Crystal & Symmetry & Case & Theory & Result & experiment \\
\hline
ordered Ge0.125Si0.875 & I-43m, no. 217 & - & r2SCAN+rVV10 & ρ 2.75 g/cm3; signed distance to the hull of all other phases (positive above) 3 meV atom⁻¹; E_coh per atom 4.72 eV/atom & - \\
scheelite-type SrZnF4 & - & - & r2SCAN & ρ 4.41 g/cm3; signed distance to the hull of all other phases (positive above) 17 meV atom⁻¹; E_coh per atom 4.53 eV/atom & - \\
Ag & Pm-3m, no. 221 & spin-paired calculation & r2SCAN & ρ 10.15 g/cm3; E_coh per atom 2.84 eV/atom; D(E_F) 0.298 per eV per atom & Ag (Fm-3m): density = 10.5 g/cm³ (bulk); Ag (fcc, Fm-3m): cohesive energy = 284.6 kJ/mol \\
LiVO3(10-14) surface & R-3, no. 148 & - & r2SCAN & surface energy σ 0.5 J/m² & - \\
LiSrAlF6 & P-31c & - & r2SCAN & volume per atom 13 Å³ per atom & - \\
ordered MgTe0.25Se0.5S0.25(100) surface & P-4m2, no. 115 & atoms: as cut & band alignment in G0W0 (on r2SCAN's bands) & G0W0 ionization potential 6.02 eV; E_vac − E_CBM (G_0W_0) 2.29 eV & - \\
kalicinite (KHCO3) & - & - & r2SCAN+rVV10 & ρ 2.28 g/cm3; signed distance to the hull of all other phases (positive above) -42 meV atom⁻¹; E_coh per atom 4.92 eV/atom & density = 2170 kg/m³, or 2.17 g/cm³ (298 K) \\
Zr2CTe & R3m, no. 160 & - & r2SCAN & Wulff shape elongation 1; flatness of the equilibrium crystal shape 1.448; area fraction of the dominant facet family in the Wulff shape 33 %; area-weighted mean surface energy from the Wulff construction 1.28 J/m²; ΔE_f (5 nm particle) -0.842 eV/atom; equilibrium morphology sphericity 0.92 & - \\
mayenite electride (Ca6Al7O16) & - & - & r2SCAN & enthalpy of formation -3.3 eV/atom & - \\
zinc blende BeO & - & - & HSE06 & volume per atom 7 Å³ per atom & BeO (P63mc): volume = 6.90 Å³/atom (diffraction) \\
Ba4SnS5 & R-3m, no. 166 & - & HSE06 & theoretical E_gap 2.0 eV & - \\
Y2Co3Si & R-3m, no. 166 & spin-paired calculation & r2SCAN & volume per atom 15 Å³ per atom & - \\